DFT results

Calculations on SnSi7C8 (Pm) with GGA-PBE yield a shortest distance from Sn to its first shell of neighbours of 2.071 Å and a longest distance from Sn to its first shell of neighbours of 2.137 Å. Calculations on CdCr2S4 thiospinel (-0.5% (001) biaxial strain) with GGA-PBE (remark: without LO-TO splitting) yield a top optical phonon of 369 cm⁻¹. Experiment gives unstrained CdCr2S4 (cubic spinel, Fd-3m) a highest zone-centre phonon of 396 cm⁻¹ (single crystal, Raman scattering).